* cubic Zr-Pt-In compound ZrPtIn [F-43m, No. 216]: r2SCAN+SOC (remark: doubtful: it includes the strain energy of another functional's geometry) formation energy -0.86 eV atom⁻¹
* tetragonal strontium titanium oxide (Sr2Ti2O5) [P4/mmm, No. 123], neutral oxygen monovacancy (site 1 of 2), 36-atom supercell: r²SCAN density of states within about 0.4 eV of the Fermi energy 0.343 states/eV per atom
* monoclinic rubidium lithium zirconium telluride (Rb2Li2ZrTe4) [C2, No. 5], neutral lithium monovacancy (site 2 of 2), relative to the pure elements, supercell of 36 atoms: GGA-PBEsol ΔE_f 2.51 eV
* La2RuN3 [Immm], O substituting for N (next to 2 Ru), 1 in 15: HISS (remark: doubtful: the run may have ended in a false, metastable or unconverged electronic or spin state) density of states within about 0.4 eV of the Fermi energy 0.261 states/eV per atom
* RuBiAs [P21/c], (010) surface, 12.9 Å film: r²SCAN surface energy γ 0.90 J/m^2
* tetragonal Rb2NiBr4Cl2(101) slab [I4/mmm, No. 139], 5.8 Å slab: r²SCAN average nearest-neighbor distance ⟨d_NN⟩ 2.558 Å, height difference between the highest and lowest nuclei in the film 2.894 Å, shortest interatomic distance d_min 2.231 Å
* K2NaTa3O9 [P-3m1]: HSE calculated largest spacing between adjacent energy levels near the Fermi level 3.632 eV, calculated ε(lowest unoccupied) − ε(highest occupied) 3.632 eV
* tetragonal tungsten boride (W3B2) [P4/mbm, No. 127], (101) face, 9.7 Å slab: HSE density of states within about 0.2 eV of the Fermi energy 0.422 states/eV per atom
* rhombohedral Cd2Zn5S6Se [R3m, No. 160], neutral sulfur monovacancy (site 5 of 6), 42-atom supercell: HSE calculated largest spacing between adjacent energy levels near the Fermi level 1.394 eV, calculated ε(lowest unoccupied) − ε(highest occupied) 1.394 eV
* NiCu2Al [I-4m2], (100) surface, 5.4 Å film: r²SCAN vacuum work function 4.56 eV
* monoclinic Eu-Pd compound Eu5Pd2 [C2/c, No. 15]: r²SCAN total magnetic moment per atom 5.24 μB per atom
* hexagonal Mn-Cu-Ga compound MnCuGa(11-20) slab [P-6m2, No. 187], 10.2 Å slab: HSE calculated energy gap 0.00 eV
* cubic Co-In compound Co3In [Pm-3m, No. 221]: PBEsol+DMFT largest local d moment surviving at long times in the paramagnet 1.023 μB, largest instantaneous d-electron local moment 1.629 μB, quasiparticle mass renormalisation 3.402
* triclinic CuAgHPS4 [P1, No. 1]: DFT-LDA (remark: doubtful: it includes the strain energy of another functional's geometry) formation energy referenced to the P1 phases of Ag2HPS4 and Cu2HPS4 -8.138 meV per atom
* triclinic copper niobium oxide (CuNbO3) [P-1, No. 2], (010) face, 4.5 Å slab: r2SCAN+D3(BJ)-ATM calculated energy gap 1.26 eV; vs experiment: bulk CuNbO3 (C2/m): optical gap = 2.0 eV (at an unstated temperature)
* orthorhombic AgInTe2 (silver indium telluride) [Pna21, No. 33], lead at the indium position, 1 out of 8: r2SCAN+rVV10 total magnetization of the cell 0.980 μB, largest local magnetic moment (spin contribution) 0.135 μB
* YWN3 [Pmc21], (010) surface, 11.8 Å film: PET-OMAD-S+D3(BJ) (machine-learned potential) surface energy γ 1.60 J/m^2
* Mo3B2 [P4/mbm], Si substituting for Mo (6-fold site), 1 in 18: GGA-PBEsol density of states within about 0.4 eV of the Fermi energy 0.499 states/eV per atom
* orthorhombic Sr-Au-Al compound Sr2Au2Al [Fdd2, No. 43], neutral aluminum on the gold site, relative to the pure elements, supercell of 30 atoms: GGA-PBEsol ΔE_f 1.11 eV
* Au-Ag compound AuAg8, film with its surfaces parallel to the (110) planes, roughly 12 Å in thickness, a {100} face of the cubic parent, outermost silver substituted with copper: GGA-PBEsol density of states within about 0.2 eV of the Fermi energy 0.313 states/eV per atom
* orthorhombic Ba-Ca-Zn-Bi compound BaCaZnBi2 [Cmc21, No. 36]: PET-OMat-S (machine-learned potential) (remark: without LO-TO splitting) ω_max(Γ) 201 cm^-1
* monoclinic MgGaAlSe2S2 [C2, No. 5]: r²SCAN m_h* (harmonic average over directions) 1.159 m_e, shear modulus (VRH average) 23.34 GPa, Hill-averaged Young's modulus 59.16 GPa, Poisson's ratio ν_H in the Hill approximation 0.268, polycrystalline longitudinal sound velocity 4.632 km/s, transverse wave speed c_T in a polycrystalline solid 2.610 km/s
* monoclinic ordered Ga0.6Al0.4P(100) slab [C2, No. 5], 12.9 Å slab: HISS ionisation energy 5.45 eV
* tetragonal Sr-Ir-In compound SrIr4In6(001) slab [I-42m, No. 121], 5.0 Å slab: MS0 density of states within about 0.2 eV of the Fermi energy 1.083 states/eV per atom
* CoAg2Al2 [I4mm]: PET-OMat-S (machine-learned potential) formation energy -0.08 eV atom⁻¹
* tetragonal Zr2NbCN2 [I4/mmm, No. 139], neutral niobium monovacancy, relative to the pure elements, supercell of 30 atoms: GGA-PBEsol ΔE_f 3.90 eV
* tetragonal Hf-Fe-Cu compound Hf3Fe2Cu(110) slab [P4/mmm, No. 123], 6.6 Å slab: HSE calculated energy gap 0.00 eV
* tetragonal MgSO4 (magnesium sulfate) [I-4, No. 82], (100) face, 13.1 Å slab: GGA-PBEsol ionisation energy 8.21 eV
* YTlSSe [P63mc]: LC-ωPBE calculated largest spacing between adjacent energy levels near the Fermi level 5.952 eV, calculated ε(lowest unoccupied) − ε(highest occupied) 5.952 eV
* triclinic niobium gallium selenide (NbGa11Se18) [P1, No. 1]: WC largest local magnetic moment (spin contribution) 1.139 μB
* tetragonal AgCl (silver chloride) [P42/mnm, No. 136], (100) face, 14.1 Å slab: HSE12 (remark: doubtful: it includes the strain energy of another functional's geometry) surface energy γ 0.14 J/m^2
* Sc4AsS3 [I4/mmm], (100) surface, 5.2 Å film: r²SCAN average nearest-neighbor distance ⟨d_NN⟩ 2.597 Å, height difference between the highest and lowest nuclei in the film 3.376 Å, shortest interatomic distance d_min 2.566 Å